DFT results

* wurtzite-derived Mg$_{2}$PN$_{3}$: DD-RSH-CAM calculated electronic band gap from the dielectric-dependent range-separated hybrid DD-RSH-CAM 6.06 eV [lab value: band gap = 5.0 eV (powder, diffuse reflectance)]
* ordered In$_{0.5}$Ga$_{0.5}$As in No. 122, neutral indium monovacancy: r²SCAN+rVV10 (remark: unsure) ΔM$_{tot}$ per vacancy 0.00 μ_B